B27 iron monoboride was studied in vdW-DF3-opt2, where its bulk modulus equals 300 GPa. In experiments on it, the bulk modulus is 248 GPa (powder, X-ray diffraction in a diamond anvil cell to 24 GPa).
scheelite SrWO4 (I41/a) was studied in revTPSS, where its formation energy equals -2.62 eV per atom. When it is measured, the formation enthalpy is -398.3 kcal/mol (298 K).
Within DFT-HSE06, rock salt NaCl is found to have an electronic permittivity of 2.38. In experiments on it, the electronic permittivity is 2.25 (table mostly at 300 K).
Within DFT-PBEsol, BaNd2O10Ti3 (P21/m, No. 11) (remark: it relaxed far from the starting structure; of the electrons alone, at long wavelengths) is found to have a refractive index of 2.32 and a birefringence of 0.108.
Within r2SCAN, corrected for spin-orbit coupling, EuIr2Si2 (I4/mmm, No. 139) is found to have a formation energy of -1.04 eV per atom.
Within BLYP, fluorite zirconium(IV) oxide is found to have a TO phonon at Γ of 201 cm⁻¹. Measurements on it find a zone-centre TO phonon of 354 cm⁻¹ (fluorite).
Within r2SCAN+D4, spinel cadmium thiochromite (Fd-3m, No. 227) is found to have a formation energy of -1.05 eV per atom.
Within BEEF-vdW, chalcopyrite copper aluminium disulphide is found to have a lattice constant a of 5.374 Å and a lattice constant c of 10.570 Å. Experiment gives it a = 5.323, c = 10.44 Å (chalcopyrite, 298 K).